With HSE06, we obtain for AgAlS₂ (silver aluminum sulfide) (P4₂/m) a lowest ω_opt(Γ) (< 0 if imaginary) of 43.98 cm^-1. Calculations on Sc3AlO (Pm-3m) with r2SCAN+rVV10 yield an atomic volume of 16.6 Å³/atom. With PBEsol, we obtain for PbMg4TeS2Se2 (Cm) a directionally averaged hole effective mass (harmonic mean) of 0.470 m₀, a Voigt–Reuss–Hill shear modulus of 31.80 GPa, a Young's modulus (Voigt–Reuss–Hill average) of 80.01 GPa, a max. Γ phonon freq. (computed cell) of 304.5 cm^-1, a ΔE_mix vs. C2/m PbMg₄S₃Se₂ and C2/m PbMg₄Te₃Se₂ of 8.475 meV per atom and a Poisson's ratio from the Hill-averaged bulk and shear moduli of 0.258. Experiment gives unstrained Ta (Im-3m) a volume of 18.06 Å³/atom (diffraction). With LDA, we obtain for bcc Ta (uniaxial strain ∥ [001]: +2%) an atomic volume of 17.2 Å³/atom. With r²SCAN, we obtain for Bi₂Sn₂O₇ (bismuth tin oxide) (C2/m) a directionally averaged hole effective mass (harmonic mean) of 1.588 m₀. With r²SCAN, we obtain for BaHBrCl (Pm) (under an applied pressure of 1 GPa) a lowest ω_opt(Γ) (< 0 if imaginary) of 48.85 cm^-1. Calculations on YLu2F3Br6 (C2/m) (+1% uniaxial strain along [001], other dimensions held) with HSE06+D3(BJ) (remark: without LO-TO splitting) yield a highest phonon wavenumber at q = 0 (without LO–TO splitting) of 515 cm^-1. Calculations on MnNiCu (I4mm) with HSE06 yield a lowest ω_opt(Γ) (< 0 if imaginary) of 193.9 cm^-1.